Experiment gives LiGaS2 (Pna21) a volume of 20.01 Å³/atom (diffraction).
Q: What does PET-MAD-S 1.6 (machine-learned potential) give for lithium thiogallate in P3m1, No. 156?
A: The volume is 20.0 Å³/atom.

Task: estimate the MACE-MPA-0 (machine-learned potential) result for Cd4MgTe5 in Imm2, No. 44.
Answer: lowest optical phonon at the zone centre (negative if imaginary) 27.42 cm⁻¹

Task: estimate the GGA-PBEsol result for MgPbSSe in P3m1, No. 156.
Answer: density 4.727 g/cm³, mean distance to the nearest neighbour 2.574 Å, lattice constant a 4.275 Å, lattice constant c 7.605 Å and mean distance from the Pb site to its 4 nearest neighbours 2.851 Å

As measured, Ir (Fm-3m) has a C44 of 256 GPa (fcc, 298 K), a Poisson's ratio of 0.26 (fcc, 293 K), a longitudinal speed of sound of 5.32 km/s (polycrystal), a transverse speed of sound of 3.14 km/s (cubic, 0 K) and a Debye temperature of 420 K (calorimetric, fit of specific heat).
Task: estimate the PW91 result for fcc iridium.
Answer: elastic constant C44 250.2 GPa, Poisson's ratio (Hill average) 0.249, longitudinal speed of sound in a polycrystal 5.306 km/s, transverse speed of sound in a polycrystal 3.067 km/s and elastic Debye temperature 414.8 K

Q: What does rev-vdW-DF2 give for Sc2SeTe2 in R-3m?
A: The density is 5.231 g/cm³, the mean distance to the nearest neighbour is 2.830 Å, the lattice constant a is 3.974 Å, the lattice constant c is 29.53 Å and the mean distance from the Sc site to its 6 nearest neighbours is 2.837 Å.

Q: What does r²SCAN give for CdMgSeTe in P4/mmm, No. 123?
A: The computed band gap is 0.00 eV.

Q: What does GGA-PBE give for Co4GeTi in P-6m2, No. 187?
A: The lattice constant a is 4.049 Å, the lattice constant c is 4.984 Å, the density is 8.360 g/cm³, the mean distance to the nearest neighbour is 2.387 Å, the shortest distance from Ge to its first shell of neighbours is 2.338 Å and the longest distance from Ge to its first shell of neighbours is 2.648 Å.

Task: estimate the GGA-PBEsol result for Y2TiO5 in Cmcm, No. 63 (remark: doubtful: it includes the strain energy of another functional's geometry).
Answer: formation energy -3.45 eV/atom

Q: What does GGA-PBE give for HfTaNb4N6 in P3m1?
A: The formation energy is -1.20 eV/atom.

Task: estimate the vdW-DF result for LuIn2GaO6 in R3.
Answer: formation energy -2.16 eV/atom

Q: What does PET-OMAD-S (machine-learned potential) give for LaCd4 in I4/mmm?
A: The formation energy is -0.21 eV/atom.

Q: What does GGA-PBE give for LuSbAs in C2, No. 5?
A: The computed band gap is 0.00 eV.

Task: estimate the MEAM (force field) result for MnCo3 in Pmmm, No. 47.
Answer: shear modulus (Hill average) 72.58 GPa, Young's modulus (Hill average) 192.8 GPa, Poisson's ratio (Hill average) 0.328, longitudinal speed of sound in a polycrystal 5.750 km/s, transverse speed of sound in a polycrystal 2.907 km/s and elastic Debye temperature 433.7 K

Q: What does GGA-PBE give for GeBiInTe4 in I-4m2, No. 119 (at a pressure of 2 GPa)?
A: The volume is 31.5 Å³/atom.

In experiments on TiO2 (P42/mnm), the volume is 10.39 Å³/atom (diffraction).
Q: What does Buckingham (force field) give for rutile TiO2 in P42/mnm?
A: The volume is 10.1 Å³/atom.

Task: estimate the GGA-PBE result for In2Ga2S3Se in Pm, No. 6.
Answer: computed smallest direct gap 1.655 eV

Task: estimate the GGA-PBE result for a sheet of NbSSe (-1.5% uniaxial strain in its plane, at right angles to a shortest lattice vector).
Answer: mean distance to the nearest neighbour 2.515 Å, height between the outermost atoms 3.243 Å, shortest distance from Nb to its first shell of neighbours 2.467 Å, longest distance from Nb to its first shell of neighbours 2.624 Å and transverse strain in the plane 0.583 %

In the lab, HfN (Fm-3m) shows a volume of 11.53 Å³/atom (diffraction).
Q: What does WC give for WC-type hafnium nitride?
A: The volume is 11.8 Å³/atom.

Task: estimate the GGA-PBEsol result for TaCoNi2Al2 in Amm2, No. 38.
Answer: volume 12.6 Å³/atom

Task: estimate the GGA-PBE result for rock-salt niobium carbide in Fm-3m, No. 225.
Answer: density of states within about 0.2 eV of the Fermi level 0.361 states/eV per atom and mean Fermi velocity 8.157 10⁵ m/s

Task: estimate the r²SCAN result for Mn2PdZn in P4/mmm, No. 123 (biaxially strained by +2.4% in the (001) plane) (remark: not the ground state).
Answer: density of states within about 0.2 eV of the Fermi level 0.428 states/eV per atom, mean Fermi velocity 7.014 10⁵ m/s, spin polarisation near the Fermi level -28.15 % and largest spin moment on one atom 4.012 μB

Q: What does HSE give for CdTiBi2 in R3m?
A: The computed band gap is 0.33 eV.

Q: What does PBE+U give for K4MnNi3F12 in R-3m, No. 166?
A: The lattice constant a is 5.892 Å and the lattice constant c is 29.63 Å.

Q: What does PET-OMat-S (machine-learned potential) give for TaMo2CN2 in Cm, No. 8?
A: The lowest optical phonon at the zone centre (negative if imaginary) is 194.7 cm⁻¹.

Task: estimate the HSE03 result for SnPbGe2Se4 in Pm, No. 6 (biaxially strained by +2.25% in the (001) plane).
Answer: computed band gap 1.05 eV

When ZrO2 (monoclinic, P21/c) is measured, the formation enthalpy is -261.5 kcal/mol (298 K).
Q: What does RPBE give for anatase-type zirconia (remark: doubtful: it includes the strain energy of another functional's geometry)?
A: The formation energy is -3.23 eV/atom.

Task: estimate the GGA-PBEsol result for zinc-blende beryllium telluride.
Answer: Poisson's ratio (Hill average) 0.225, longitudinal speed of sound in a polycrystal 4.724 km/s, transverse speed of sound in a polycrystal 2.815 km/s and elastic Debye temperature 330.6 K

Task: estimate the GGA-PBE result for Sn2Pt2S7Se in Cm, No. 8.
Answer: formation energy -0.38 eV/atom

Q: What does GGA-PBE give for cubic perovskite calcium ruthenium trioxide (remark: doubtful)?
A: The largest spin moment on one atom is 1.076 μB.

Q: What does RPBE give for ZrS2 in Pca21 (+1.5% uniaxial strain along [100], other dimensions held)?
A: The hole mass (harmonic mean over directions) is 0.365 m_e.

Task: estimate the vdW-DF-C09 result for sulfur in Pm-3m, No. 221 (+1.5% axial strain in the [111] direction).
Answer: density of states within about 0.2 eV of the Fermi level 0.463 states/eV per atom and mean Fermi velocity 14.82 10⁵ m/s

Task: estimate the PET-MAD-S 1.6 (machine-learned potential) result for MgHg4Se2Te3 in I-4m2, No. 119.
Answer: formation energy -0.46 eV/atom